DFT results

tetragonal K₃CaH₅ (P4/mbm), element: H, temperature: 600, vacancies: 2 by PET-MAD corrected by r²SCAN, by classical dynamics => log₁₀ Dtr of H (or upper bound) at 600 K for a vacancy fraction of 2% on its sublattice (classical MD, DFT-corrected potential) -6.56 cm²/s, log₁₀ σ_H (ionic, 600 K, 2% of H sites vacant, value or upper limit) -1.54 log₁₀ of S/cm, H diffusion activation energy Ea (2% of H sites vacant, MD with a DFT-corrected MLIP) 0.45 eV
trigonal MgBe₂N₂ (P3̄m1) by QSGW with the vertex => Eg (QSGW with vertex corrections) 6.66 eV, smallest direct gap in vertex-corrected quasiparticle self-consistent GW 7.69 eV
fourfold vacancy beside Mg in polar HfO2 at Δμ(O) = −3 eV by r²SCAN (Freysoldt) (remark: Fermi level 2 eV below the conduction edge) => formation energy of the defect 2.56 eV
monoclinic CrFeP₂ (P2₁/m), (101̄) facet by learned potential, on a structure that it relaxed and DFT didn't => adsorption energy of atomic carbon with the structure optimized and evaluated by a machine-learning potential 2.86 eV, adsorption energy of atomic oxygen with the structure optimized and evaluated by a machine-learning potential -0.44 eV, MLIP adsorption energy difference (C minus O) at MLIP-optimized geometries 3.29 eV
GaAs:Be ([Be] = 10^17.8 cm⁻³, growth temperature 600 °C, anion share 0.6) by r²SCAN (remark: an upper limit) => log10 of the compensating charge density in cm⁻³ 12
cubic Co₂BeSi (Fm3̄m), H in an interstitial position (Hᵢ) by r2SCAN meta-GGA => E_bind (single H interstitial) -1.41 eV, partial atomic volume of a single added H atom 4.0 Å^3, change in total magnetic moment of the cell on adding one H atom 0.11 μ_B
tetragonal La₂MgAl₂S₇ (P4̄2₁m) by r2SCAN meta-GGA => cell volume per atom 24.6 A^3/atom
AgTi2TaS6 (R-3) by r2SCAN meta-GGA => formation energy -1.24 eV per atom
monoclinic Pt₄TlAs₄P₂ (Cc), (001) facet by r2SCAN meta-GGA => ΔE_C* (r2SCAN) 3.56 eV, r2SCAN-calculated adsorption energy E_ads for CH₃ -0.17 eV, atomic carbon adsorption energy minus CH₃ adsorption energy from the r²SCAN meta-GGA 3.72 eV
hexagonal KY₂Ga₆ (P6/mmm) by DFT (PBE) => D_calc 4.91 g/cc, formation energy with respect to competing phases 38 meV atom⁻¹, cohesive energy Ec 3.24 eV per atom, DOS at EF 0.58 per eV per atom
orthorhombic WRh₂ (Cmcm) by r2SCAN meta-GGA => cell volume per atom 14.3 A^3/atom
tetragonal CdGa₂S₄ (I4̄) by HSE06+D3 => formation energy -0.83 eV per atom
hexagonal Ti₂InN (P6₃/mmc) by r2SCAN meta-GGA => net magnetization 0.00 Bohr magnetons per atom
orthorhombic MgIrSi (Pnma) by DFT (PBEsol) => formation energy -0.71 eV per atom
L21 Ni₂HfGa by r2SCAN meta-GGA => calculated band gap 0.00 eV
rhombohedral NaAl₃Ti₂O₉ (R3̄) by HSE06 hybrid DFT => calculated band gap 5.00 eV
hexagonal ScAl₃C₃ (P6₃/mmc) by r2SCAN meta-GGA => formation energy -0.49 eV per atom
trigonal ZnScON (P3m1) by HSE06+D3 => calculated direct band gap 4.00 eV, D_calc 5.19 g/cc
rhombohedral NaIrS₂ (R3̄m) by HSE06 hybrid DFT => calculated direct band gap 2.29 eV
orthorhombic Na₃VO₄ (Pmn2₁) by r2SCAN meta-GGA => stabilization energy due to electron self-trapping 0.92 eV, energy of the self-trapped electron level below the conduction band edge 1.98 eV
orthorhombic BiCdSe₂Br (Pnma), (101) facet by HSE06, with the vacuum from r²SCAN+rVV10 => ionization potential from the HSE06 hybrid functional 6.37 eV, HSE06 electron affinity of the most stable surface 4.08 eV
Heusler YPd₂Sn, (110) facet by r²SCAN+rVV10 => work function φ 3.54 eV
trigonal NaLiIBr (P3m1) by HSE06 hybrid DFT => net magnetization 0.00 Bohr magnetons per atom
orthorhombic LaPdAl₂ (Cmcm), (010) facet by RPBE => non-dissociative N₂ adsorption energy with the RPBE functional -1.03 eV
cubic ordered Mg₀.₅Zn₀.₅Ag (Fm3̄m) by r2SCAN meta-GGA => cell volume per atom 16.6 A^3/atom; vs experimental value: volume = 16.78 Å³/atom (diffraction)
cubic ZnAl₂S₄ (Fd3̄m), H in an interstitial position (Hᵢ) by the study of a defect (r²SCAN, against HSE06's band edges) => defect formation energy (DFE) with EF at the center of the band gap, under defect-favoring growth conditions 1.91 eV
Ga₂AsSb on +2.5%-strained GaInAs₂ (cation first, with Ge–Ge pairs) by DFT (PBEsol) => absolute value of the barrier strain 2.28 %
KZn4P3 (R-3m) by r²SCAN+rVV10 => cell volume per atom 19.6 A^3/atom; vs experimental value: volume = 20.19 Å³/atom (200 K, diffraction)
Th4CuAl7 (P-6m2) by r2SCAN meta-GGA => cell volume per atom 23.1 A^3/atom
tetragonal LaIr₂As₂ (P4/nmm) by r2SCAN meta-GGA => D_calc 11.97 g/cc, formation energy with respect to competing phases 3 meV atom⁻¹, cohesive energy Ec 5.67 eV per atom, DOS at EF 0.47 per eV per atom
tetragonal ZrIr₄AuAl₂ (P4/mmm) by r2SCAN meta-GGA => cell volume per atom 14.9 A^3/atom
BaSrPd2 (Fm-3m) by r2SCAN meta-GGA => net magnetization 0.00 Bohr magnetons per atom